DFT results

- clausthalite (PbSe), under biaxial strain of -2% in the (111) plane: PET-OMAD-S (machine-learned potential) volume per atom 28.0 Å^3/atom; vs experiment: unstrained PbSe (Fm-3m): volume = 28.71 Å³/atom (diffraction)